{"compound": "InLa2O2", "space_group": "No. 139", "system": "(001)-plane biaxial strain: +0.8%", "method": "r²SCAN", "volume [Å³ per atom]": 24.5}
{"compound": "W3Mo2", "space_group": "Fmmm", "system": "+0.75% uniaxial strain along [001]", "method": "SevenNet-l3i5 (machine-learned potential)", "volume [Å³ per atom]": 16.1}
{"compound": "L12 Pt3Zr", "space_group": "No. 221", "method": "SevenNet-l3i5 (machine-learned potential)", "volume [Å³ per atom]": 16.7, "experimental value": "volume 15.88 Å³/atom (diffraction)"}
{"compound": "Br2Cl4Rb2S", "space_group": "No. 139", "method": "HSE06", "volume [Å³ per atom]": 30.1}
{"compound": "Pt2Se5Te3W2", "space_group": "No. 156", "method": "rVV10", "volume [Å³ per atom]": 24.2}
{"compound": "Pd5Ru4", "space_group": "No. 139", "method": "HSE06", "volume [Å³ per atom]": 14.1}
{"compound": "AgPdY2", "space_group": "No. 225", "method": "WC", "volume [Å³ per atom]": 21.8}
{"compound": "Ni3Se4V", "space_group": "No. 111", "system": "(001)-plane biaxial strain: +2%", "method": "HSEsol", "volume [Å³ per atom]": 18.5}
{"compound": "CoNbSe2", "space_group": "No. 115", "system": "(001)-plane biaxial strain: +2.4%", "method": "vdW-DF-cx", "volume [Å³ per atom]": 20.9}
{"compound": "As2K2Sn", "space_group": "No. 72", "system": "-0.8% [010] uniaxial strain", "method": "PBEsol", "volume [Å³ per atom]": 33.2}
{"compound": "W2Mn4GeSi", "space_group": "P4/mmm", "method": "BEEF-vdW", "volume [Å³ per atom]": 12.6}
{"compound": "NiAs-type PtSn", "space_group": "No. 194", "method": "PET-OMat-S (machine-learned potential)", "volume [Å³ per atom]": 20.8, "experimental value": "volume 19.91 Å³/atom (diffraction)"}